DFT results

When Pb$_{Ga}$ (site 4 of 5) in ordered In$_{0.375}$Ga$_{0.625}$P$_{0.875}$As$_{0.125}$ in Pmm2, orthorhombic (sublattice concentration 1/10) is calculated with HSE06 hybrid DFT, the calculated widest gap near the Fermi level is 0.751 eV and the calculated gap between filled and empty levels is 0.000 eV. When neutral V$_{Zn}$ (site 1 of 6) in MgZn$_6$O$_7$ in R3m, rhombohedral (calculated in a cell of 42 atoms) is calculated with r2SCAN+D3(BJ), the calculated widest gap near the Fermi level is 1.200 eV and the calculated gap between filled and empty levels is 0.000 eV. We ran DD-PBE0 on vanadium on the Si site in alpha-cristobalite SiO$_2$ (sublattice concentration 1/8) and found that its calculated widest gap near the Fermi level is 6.997 eV, its calculated gap between filled and empty levels is 6.997 eV, its net spin moment of the cell is 1 μB and its largest spin moment on one atom is 0.816 μB. When undoped SiO2 (phase not stated) is measured, the band gap is 9.0 eV (indirect). When ordered Ga$_{0.375}$Al$_{0.625}$As$_{0.5}$Sb$_{0.5}$ in P1, triclinic is calculated with Hartree-Fock, the calculated widest gap near the Fermi level is 5.676 eV and the calculated gap between filled and empty levels is 5.676 eV. When Be substituting for Mg in NiAs-type MgTe in P63/mmc (25% Be) is calculated with r2SCAN meta-GGA, the calculated widest gap near the Fermi level is 1.482 eV and the calculated gap between filled and empty levels is 1.482 eV. As measured, undoped MgTe (phase not stated) has a band gap of 3.5 eV (approximate). We ran DSH on Rb$_{Cs}$ in Cs$_2$NiP$_2$S$_6$ in P2$_1$/c, monoclinic (sublattice concentration 1/8) and found that its calculated widest gap near the Fermi level is 4.733 eV, its calculated gap between filled and empty levels is 4.733 eV, its net spin moment of the cell is 8 μB and its largest spin moment on one atom is 1.809 μB. When In$_6$GaAs$_7$ in P1, triclinic is calculated with HSE06 hybrid DFT, the calculated widest gap near the Fermi level is 0.492 eV and the calculated gap between filled and empty levels is 0.492 eV. When C$_{N}$ in La$_2$PtN$_2$ in I4/mmm, tetragonal (sublattice concentration 1/10) is calculated with HSE06 hybrid DFT, the calculated widest gap near the Fermi level is 0.274 eV and the calculated gap between filled and empty levels is 0.000 eV. When a neutral Mg-on-Zn antisite in Mg2Cd2ZnTe5 in Cm (40-atom cell) is calculated with HSE06 hybrid DFT, the calculated widest gap near the Fermi level is 2.112 eV and the calculated gap between filled and empty levels is 2.112 eV. We ran r2SCAN+D3(BJ) on Cd$_3$Hg$_2$ZnSe$_6$ in Pm, monoclinic and found that its calculated widest gap near the Fermi level is 0.435 eV and its calculated gap between filled and empty levels is 0.435 eV. We ran GGA-PBEsol on Sc$_4$In$_2$AlN$_7$ in Imm2, orthorhombic and found that its calculated widest gap near the Fermi level is 1.204 eV and its calculated gap between filled and empty levels is 1.204 eV. When Hf2FePtSb2 in I-42d is calculated with HSE06 hybrid DFT, the calculated widest gap near the Fermi level is 1.677 eV and the calculated gap between filled and empty levels is 1.677 eV. We ran HSE06 hybrid DFT on neutral V$_{S}$ (site 1 of 4) in HgZn$_2$S$_3$ in R3, rhombohedral (calculated in a cell of 24 atoms) and found that its calculated widest gap near the Fermi level is 2.247 eV and its calculated gap between filled and empty levels is 2.247 eV. We ran DD-RSH-CAM on S$_{O}$ (next to 2 Ga and 1 Ge) in alpha-Ga$_4$GeO$_8$ (6.25% S substitution) and found that its calculated widest gap near the Fermi level is 4.584 eV and its calculated gap between filled and empty levels is 4.584 eV. When KAgSe in P4/nmm, tetragonal is calculated with DFT-LDA, the calculated widest gap near the Fermi level is 0.277 eV and the calculated gap between filled and empty levels is 0.277 eV. When HgZn2STe2 in P3m1 is calculated with r2SCANh, the calculated widest gap near the Fermi level is 0.568 eV and the calculated gap between filled and empty levels is 0.568 eV. We ran DD-PBE0 on a neutral Mg-on-Ge antisite in MgAl2GeN4 in Pm (32-atom cell) and found that its calculated widest gap near the Fermi level is 2.925 eV, its calculated gap between filled and empty levels is 0.747 eV, its net spin moment of the cell is 2 μB and its largest spin moment on one atom is 0.840 μB. We ran r2SCAN-L on Sb$_{S}$ in SO$_3$ in P2$_1$/c, monoclinic (25% Sb substitution) and found that its calculated widest gap near the Fermi level is 1.915 eV and its calculated gap between filled and empty levels is 0.436 eV. When Cs4FeO3 in P-1 is calculated with evGW0@r2SCAN, the calculated widest gap near the Fermi level is 1.400 eV and the calculated gap between filled and empty levels is 1.400 eV. When ZnAl2O4 spinel in Fd-3m is calculated with DFT-LDA, the calculated widest gap near the Fermi level is 4.186 eV and the calculated gap between filled and empty levels is 4.186 eV. When neutral V$_{O}$ (3-fold site) in Rb$_2$Na$_2$ThO$_4$ in C2/m, monoclinic (calculated in a cell of 27 atoms) is calculated with HSE06 hybrid DFT, the calculated widest gap near the Fermi level is 2.276 eV and the calculated gap between filled and empty levels is 0.555 eV. We ran HSE06 hybrid DFT on a neutral Ba vacancy (12-fold site) in Ba2CuTeO6 in C2/m (40-atom cell) (remark: doubtful) and found that its calculated widest gap near the Fermi level is 1.096 eV. When a neutral Te vacancy in SbTeBr in C2/m (36-atom cell) is calculated with HSE06+D3(BJ), the calculated widest gap near the Fermi level is 1.318 eV and the calculated gap between filled and empty levels is 1.318 eV. We ran HSE06 hybrid DFT on famatinite-type In$_{0.75}$Ga$_{0.25}$As and found that its calculated widest gap near the Fermi level is 0.557 eV and its calculated gap between filled and empty levels is 0.557 eV. When In0.75Ga0.25As (alloy, F-43m) is measured, the band gap is 0.57 eV (12 K, band-to-band photoluminescence peak). When B$_{24}$AuSi$_7$ in Cm, monoclinic (close dopant pair) is calculated with HSE06 hybrid DFT (remark: doubtful: the moment doesn't fit the electron count, so bands are partly filled on this k-mesh), the calculated widest gap near the Fermi level is 0.724 eV, the calculated gap between filled and empty levels is 0.000 eV, the net spin moment of the cell is 1 μB and the largest spin moment on one atom is 0.093 μB. When neutral V$_{P}$ (4-fold site) in CaP$_4$ in P2$_1$/c, monoclinic (calculated in a cell of 30 atoms) is calculated with HSE06 hybrid DFT, the calculated widest gap near the Fermi level is 0.680 eV, the calculated gap between filled and empty levels is 0.680 eV, the net spin moment of the cell is 1 μB and the largest spin moment on one atom is 0.278 μB. We ran DSH on neutral V$_{Ca}$ in CaMg$_2$MnSe$_4$ in Fmmm, orthorhombic (calculated in a cell of 32 atoms) and found that its calculated widest gap near the Fermi level is 1.063 eV, its calculated gap between filled and empty levels is 0.722 eV, its net spin moment of the cell is 0.000 μB and its largest spin moment on one atom is 4.661 μB. When Si$_{Sb}$ in CsKAgSb in P2$_1$/m, monoclinic (sublattice concentration 1/8) is calculated with HSE06 hybrid DFT, the calculated widest gap near the Fermi level is 0.999 eV, the calculated gap between filled and empty levels is 0.999 eV, the net spin moment of the cell is 1 μB and the largest spin moment on one atom is 0.269 μB. We ran PBE0 on YSc2GaN4 in Pm and found that its calculated widest gap near the Fermi level is 3.522 eV and its calculated gap between filled and empty levels is 3.522 eV. We ran rVV10 on GeAl$_2$O$_4$ in Ama2, orthorhombic and found that its calculated widest gap near the Fermi level is 4.044 eV and its calculated gap between filled and empty levels is 4.044 eV. When Pb$_{Ga}$ in GaAl$_2$Sb$_3$ in P2, monoclinic (sublattice concentration 1/4) is calculated with HSE06 hybrid DFT, the calculated widest gap near the Fermi level is 0.334 eV and the calculated gap between filled and empty levels is 0.000 eV. When Na2AgP in Cmcm is calculated with DD-r2SCANH, the calculated widest gap near the Fermi level is 1.477 eV and the calculated gap between filled and empty levels is 1.477 eV.